{"compound": "Al3PAsSb", "space_group": "P3m1", "method": "HSE06", "atomic volume [Å^3/atom]": 24.1}
{"compound": "HgZn3Se4", "space_group": "R3m", "method": "Stillinger-Weber (force field)", "atomic volume [Å^3/atom]": 24.0}
{"compound": "CsSnI3", "space_group": "I4/mcm", "experimental value": "CsSnI3 (Pnma): volume = 43.59 Å³/atom (300 K, diffraction)", "method": "SCAN+rVV10", "atomic volume [Å^3/atom]": 46.1}
{"compound": "TiPtSSe3", "space_group": "P3m1", "method": "r²SCAN+rVV10", "atomic volume [Å^3/atom]": 21.2}
{"compound": "Ca2SSe", "space_group": "P4/mmm", "method": "MS2", "atomic volume [Å^3/atom]": 24.4}
{"compound": "In2Ga2PAs3", "space_group": "P3m1", "system": "+1.2% uniaxial strain along [0001]", "method": "r2SCAN", "atomic volume [Å^3/atom]": 25.1}
{"compound": "AgCNS", "space_group": "Cm", "experimental value": "AgCNS (C2/c): volume = 17.71 Å³/atom (diffraction)", "method": "HSE06", "atomic volume [Å^3/atom]": 23.6}
{"compound": "Sr4Sc4InGa3", "space_group": "I4mm", "method": "PET-MAD-S 1.6 (machine-learned potential)", "atomic volume [Å^3/atom]": 29.3}
{"compound": "Y2CuAl", "space_group": "P4/mmm", "method": "rSCAN", "atomic volume [Å^3/atom]": 22.2}
{"compound": "BaAgGaSn2", "space_group": "I-4m2", "method": "PBEsol", "atomic volume [Å^3/atom]": 26.3}
{"compound": "LaScSi", "space_group": "P4/nmm", "method": "mBEEF", "atomic volume [Å^3/atom]": 25.3}
{"compound": "MgGeO3", "space_group": "P21/m", "system": "under biaxial strain of +2.4% in the (001) plane", "experimental value": "unstrained MgGeO3 (C2/c): volume = 10.88 Å³/atom (293 K, diffraction)", "method": "HSE06+D3", "atomic volume [Å^3/atom]": 12.4}
{"compound": "Mn2GaBi3", "space_group": "P-4m2", "method": "PET-OMat-S (machine-learned potential)", "atomic volume [Å^3/atom]": 22.8}
{"compound": "VRu2Ga", "space_group": "Fm-3m", "method": "LDA", "atomic volume [Å^3/atom]": 12.9}
{"compound": "Cs3F2Cl", "space_group": "P-3m1", "method": "HSE06", "atomic volume [Å^3/atom]": 32.4}
{"compound": "TiPtAuAg", "space_group": "I-4m2", "method": "r2SCAN", "atomic volume [Å^3/atom]": 16.1}
{"compound": "Zn2ScNO2", "space_group": "Cmc21", "method": "r²SCAN+rVV10", "atomic volume [Å^3/atom]": 12.2}
{"compound": "LaAl4AgS8", "space_group": "R3m", "method": "PET-OMat-S (machine-learned potential)", "atomic volume [Å^3/atom]": 20.7}
{"compound": "Li3TaSe2Te2", "space_group": "Cmm2", "system": "[010] axis strained uniaxially by +0.75%", "method": "PET-OMat-S (machine-learned potential)", "atomic volume [Å^3/atom]": 34.0}
{"compound": "CaZn3SeTeS2", "space_group": "Pmm2", "method": "PBEsol", "atomic volume [Å^3/atom]": 24.6}
{"compound": "Rb2LiBi", "space_group": "Cmcm", "system": "under biaxial strain of +2% in the (001) plane", "method": "HSE06", "atomic volume [Å^3/atom]": 42.7}
{"compound": "BaCu2O2", "space_group": "I41/amd", "system": "at 3 gigapascals", "experimental value": "BaCu2O2 (I41/amd) at ambient pressure: volume = 16.48 Å³/atom (diffraction)", "method": "TM", "atomic volume [Å^3/atom]": 15.6}
{"compound": "Sr4SbTe2Cl", "space_group": "I4/mmm", "method": "TM", "atomic volume [Å^3/atom]": 35.4}
{"compound": "TaRu5", "space_group": "Cmmm", "method": "rev-vdW-DF2", "atomic volume [Å^3/atom]": 14.3}
{"compound": "Sn3SeS5", "space_group": "R3", "system": "[11-20] axis strained uniaxially by -1.5%", "method": "rVV10", "atomic volume [Å^3/atom]": 24.1}
{"compound": "RbLiHgTe2", "space_group": "Cmme", "method": "rev-vdW-DF2", "atomic volume [Å^3/atom]": 34.5}
{"compound": "NbAs2", "space_group": "C2/m", "system": "under biaxial strain of +3% in the (100) plane", "experimental value": "unstrained NbAs2 (C2/m): volume = 18.01 Å³/atom (295 K, diffraction)", "method": "PET-OMat-S (machine-learned potential)", "atomic volume [Å^3/atom]": 19.3}
{"compound": "CrAu8", "space_group": "I4/mmm", "method": "HSE06", "atomic volume [Å^3/atom]": 17.4}
{"compound": "SrAsH", "space_group": "P21/m", "method": "HSE06", "atomic volume [Å^3/atom]": 22.4}
{"compound": "RuPd2NiGe2", "space_group": "P-4m2", "method": "HISS", "atomic volume [Å^3/atom]": 14.1}
{"compound": "Bi2S3", "space_group": "C2/c", "experimental value": "Bi2S3 (Pnma): volume = 25.35 Å³/atom (diffraction)", "method": "r²SCAN+D3(BJ)", "atomic volume [Å^3/atom]": 27.3}
{"compound": "Co2AsPO8", "space_group": "P-1", "method": "HSE06+D3(BJ)", "atomic volume [Å^3/atom]": 9.6}